formula, symmetry, method, remark, result, experiment
orthorhombic LaInO3, Pnma, LAK, -, volume 15 Å3/atom, "volume 13.97 Å³/atom (295 K, diffraction)"
tetragonal BaMoO4, -, r2SCAN+rVV10, without LO-TO splitting, ω_max(Γ) 910 cm⁻¹, highest zone-centre phonon 892 cm⁻¹ (spontaneous Raman)